Computed values

r²SCAN+D3(BJ) gives Zr4N4At3Br (Fmm2, no. 42) an average volume per atom of 25 Å3/atom.
HSE06 gives alpha-SnSe (Pnma) (+6.75% shear strain between [010] and [100]) a calculated bandgap of 1.0 eV. As measured, unstrained SnSe (orthorhombic alpha-SnSe, Pnma) has a band gap of 0.96 eV (single crystal, 300 K).
PBEsol gives Sn3Ge2Si (P3m1, no. 156) a θD^el of 275.1 K.
MACE-MPA-0+D3(BJ) (machine-learned potential) gives Cd2Zn3S3Se2 (Imm2, no. 44) (remark: without LO-TO splitting) a highest phonon wavenumber at q = 0 (without LO–TO splitting) of 309 1/cm.
r²SCAN predicts that MgZn3S2Te2 (R3m, no. 160) (on the lattice of CdZn3S2Te2) has a mean nearest-neighbour distance of 2.468 Å and an average nearest-neighbor distance at the 4-coordinate Mg site of 2.719 Å.
HSE06+D3(BJ) gives TeSe2 (C2/m) (-1% uniaxial strain along [001]) (remark: doubtful: it relaxed to a cell whose proportions differ from the given one's by over 8%) a calculated direct band gap of 0.969 eV, an E(ε) − E(0) of 0.459 meV atom⁻¹ and a uniaxial stress (tension positive) of -0.552 GPa.
r²SCAN predicts that indium(I) chloride (Cmcm, no. 63) (-0.75% biaxial strain in the (001) plane) has an average volume per atom of 29 Å3/atom. In experiments on unstrained InCl (P213), the volume is 29.56 Å³/atom (diffraction).
PET-OMat-S (machine-learned potential) gives HfAg5 (P4/mmm, no. 123) an enthalpy of formation of 0.0 eV/atom.
MACE-MPA-0 (machine-learned potential) predicts that Ti2V (Cmcm, no. 63) (remark: without LO-TO splitting) has a highest phonon wavenumber at q = 0 (without LO–TO splitting) of 219 1/cm.
PBEsol gives RuIn3 (P42/mnm, no. 136) (+2.4% biaxial strain in the (110) plane, other dimensions held) a calculated bandgap of 0.2 eV.
r²SCAN gives Mo2Ge (P-3m1, no. 164) an average volume per atom of 15 Å3/atom.
RPA@r²SCAN gives NiCu4 (I4/m, no. 87) an enthalpy of formation of 0.0 eV/atom.
r²SCAN gives PbZnSe2 (Cm, no. 8) (remark: without LO-TO splitting) a highest phonon wavenumber at q = 0 (without LO–TO splitting) of 221 1/cm.
r²SCAN+D3(BJ) gives Cs2HgTe2 (I4/mmm, no. 139) a harmonic mean of the directional hole effective masses of 0.925 m0 and a median ħω of optical transitions of 4.907 eV.
optPBE-vdW gives Li2GaAlSe4 (I-42m, no. 121) a calculated bandgap of 1.5 eV.
HISS predicts that AgCuAl2Se4 (I-42m, no. 121) has a θD^el of 267.1 K.
HSE06 gives VGe3S8 (Immm, no. 71) (remark: not the ground state; doubtful: the cell and its end members may not have kept one structure) a ΔH_mix relative to VS2 (P42/mnm) and GeS2 (P42/mnm) of 0.424 meV atom⁻¹.
r²SCAN predicts that Ta2W3Mn (R-3m, no. 166) (on the lattice of Ta2V3Mn) has an average DOS within approximately ±0.2 eV of the Fermi level of 1.111 states/eV per atom.
r²SCAN+D3(BJ) predicts that Cu2Bi2O2SSe (P4mm) (+1.2% uniaxial strain along [001]) has a wavenumber of the lowest-lying optical phonon at the Brillouin zone centre (negative if imaginary) of 47.83 1/cm.
PBEsol predicts that TiAgAu (I4mm) has a wavenumber of the lowest-lying optical phonon at the Brillouin zone centre (negative if imaginary) of 137.7 1/cm.
r²SCAN predicts that K2CaIBr3 (Cm, no. 8) (+2% uniaxial strain along [010]) has an E(ε) − E(0) of 1.302 meV atom⁻¹ and a uniaxial stress (tension positive) of 0.592 GPa.
TASK gives γ-nickel orthosilicate (+1.5% biaxial strain in the (111) plane) a calculated bandgap of 2.1 eV.
r²SCAN gives MnPt2 (Immm, no. 71) (remark: not the ground state) an average volume per atom of 15 Å3/atom.
RS-DDH predicts that Cs4SSe (R-3m, no. 166) has a calculated bandgap of 3.7 eV.
optB86b-vdW predicts that Ba2Mg4Se5S (C2) (remark: doubtful: it includes the strain energy of another functional's geometry) has a ΔH_mix relative to BaMg2S3 (Immm) and BaMg2Se3 (Immm) of 0.552 meV atom⁻¹.
PET-OMat-S (machine-learned potential) predicts that BeZnTe2 (P-4m2) has an average volume per atom of 26 Å3/atom.
PBEsol predicts that Fe2O5 (C2/m, no. 12) (on the lattice of Ru2O5) has a mean nearest-neighbour distance of 1.843 Å and an average nearest-neighbor distance at the 6-coordinate Fe site of 1.911 Å.
EAM (force field) gives Ni3CuAl2 (P3m1, no. 156) (remark: doubtful: it relaxed to a cell whose proportions differ from the given one's by over 8%) an average volume per atom of 13 Å3/atom.
r²SCAN+SOC gives TiPd (P4/nmm, no. 129) (remark: doubtful) a Fermi velocity averaged over the Fermi surface of 2.336 10⁵ m/s.
r²SCAN+SOC gives TiTaGaC (P-3m1, no. 164) (+3% biaxial strain in the (0001) plane) an average DOS within approximately ±0.2 eV of the Fermi level of 0.335 states/eV per atom, an E(ε) − E(0) of 26.32 meV atom⁻¹ and a direction-averaged in-plane stress σip (positive for tension) of 9.645 GPa.
BEEF-vdW predicts that Mo2PtNi (Pmmm, no. 47) has an average volume per atom of 15 Å3/atom.
r²SCAN+D3(BJ) gives Cs2Rb2AuIBr2 (Cmmm, no. 65) (remark: doubtful) a harmonic mean of the directional hole effective masses of 1.618 m0.